First-principles data

Compound & Symmetry & Method & Result & observed \\
\hline
Tl2Hg3Se4 & C2/c & r²SCAN & electronic contribution to the dielectric constant 9.99 & - \\
AlGeNaO4 & I-4, No. 82 & r²SCAN & electronic contribution to the dielectric constant 2.50; lowest Γ-point optical vibrational wavenumber 128 cm^-1; maximum zone-center phonon frequency with LO-TO splitting 950 cm^-1; mean wavenumber of the polar vibrational modes 203 cm^-1 & - \\
Cs2InF5 & P4/mmm & r²SCAN & electronic contribution to the dielectric constant 2.04; lowest Γ-point optical vibrational wavenumber 43 cm^-1; maximum zone-center phonon frequency with LO-TO splitting 519 cm^-1 & - \\
Cs3NbO8 & I-42m, No. 121 & r²SCAN & electronic contribution to the dielectric constant 2.81; lowest Γ-point optical vibrational wavenumber 41 cm^-1; maximum zone-center phonon frequency with LO-TO splitting 908 cm^-1; mean wavenumber of the polar vibrational modes 66 cm^-1 & - \\
PtGeS & P213 & r²SCAN & electronic contribution to the dielectric constant 16.75; lowest Γ-point optical vibrational wavenumber 111 cm^-1; maximum zone-center phonon frequency with LO-TO splitting 355 cm^-1; Pekar factor 1/ε∞ − 1/ε_0 0.0142 & - \\
perovskite GeMgO3 & - & r²SCAN & electronic contribution to the dielectric constant 3.71; lowest Γ-point optical vibrational wavenumber -33 cm^-1; maximum zone-center phonon frequency with LO-TO splitting 811 cm^-1 & - \\
B3BiO6 & Pca2_1, No. 29 & r²SCAN & electronic contribution to the dielectric constant 4.15; lowest Γ-point optical vibrational wavenumber 46 cm^-1; maximum zone-center phonon frequency with LO-TO splitting 1331 cm^-1; mean wavenumber of the polar vibrational modes 107 cm^-1 & B3BiO6 (monoclinic, C2): electronic permittivity 2.9 (single crystal, along b, 300 K, polarized IR reflectivity) \\
Tl2O & R-3m & r²SCAN & electronic contribution to the dielectric constant 11.85 & - \\
BiNbO4 & P2/c & PBE & electronic contribution to the dielectric constant 6.81; lowest Γ-point optical vibrational wavenumber 51 cm^-1; maximum zone-center phonon frequency with LO-TO splitting 750 cm^-1; total width Δω of the hyperbolic spectral ranges 411 cm^-1 & - \\
CuMn7Si13 & Cc, No. 9 & r²SCAN & electronic contribution to the dielectric constant 25.92; lowest Γ-point optical vibrational wavenumber 89 cm^-1; maximum zone-center phonon frequency with LO-TO splitting 570 cm^-1 & - \\
H3INNa & P2_1/m, No. 11 & r²SCAN & electronic contribution to the dielectric constant 2.76 & - \\
CsTaF6 & R-3 & r²SCAN & electronic contribution to the dielectric constant 2.14; lowest Γ-point optical vibrational wavenumber 64 cm^-1; maximum zone-center phonon frequency with LO-TO splitting 682 cm^-1 & - \\
CsAuP & Cmce & r²SCAN & electronic contribution to the dielectric constant 6.68 & - \\
Cs2Ni3Se4 & Fmmm, No. 69 & r²SCAN & electronic contribution to the dielectric constant 6.78; wavenumber of the softest optical phonon 50 cm^-1; maximum zone-center phonon frequency with LO-TO splitting 297 cm^-1; greatest of the three principal refractive indices 2.82; average Born effective charge of Ni 0.04 e & - \\
SrAg2Br4 & I4/mmm & r²SCAN & electronic contribution to the dielectric constant 4.07; wavenumber of the softest optical phonon 30 cm^-1; maximum zone-center phonon frequency with LO-TO splitting 198 cm^-1; in-phase vibration frequency of Ag and its periodic replicas 50 cm^-1 & - \\
Sr(SCN)2 & C2/c & r²SCAN & electronic contribution to the dielectric constant 3.24; lowest Γ-point optical vibrational wavenumber 52 cm^-1; maximum zone-center phonon frequency with LO-TO splitting 2133 cm^-1 & - \\